SevenNet-l3i5 (machine-learned potential) gives Mn2Pd3Ag3 [I4mm, no. 107] a bulk modulus of 108 GPa.
rVV10 predicts that PbSeO3 [P21/m] has a volume of 16.3 Å^3/atom. In experiments on it, the volume is 15.93 Å³/atom (diffraction).
SevenNet-l3i5 (machine-learned potential) predicts that CdZn2Se3 [P3m1, no. 156] has a single-crystal elastic constant C44 of 14.73 GPa.
PBE gives ordered Hf0.25Zr0.75O2 [Pmm2, no. 25] a bulk modulus of 167 GPa.
PBEsol gives GeTiO4 [Cmmm, no. 65] (at the lattice parameters of GeSiO4) (remark: without LO-TO splitting) a highest-frequency Γ mode without LO–TO splitting of 988 cm⁻¹.
HSE06@PBE predicts that an atomically thin sheet of ordered PtSe0.25S1.75 (isotropic in-plane strain of +0.5%) (remark: doubtful) has a VBM depth below vacuum of 6.90 eV.
SevenNet-0 (machine-learned potential) gives fluorite-type PtGa2 [Fm-3m, no. 225] (ε_biax = +0.8% in the (001) plane) a strain energy of -0.363 meV/atom and an average in-plane stress (σxx + σyy)/2 (tensile > 0) of -0.343 GPa.
LDA predicts that Pb2C [Imma, no. 74] has a ΔEf of 0.77 eV atom⁻¹.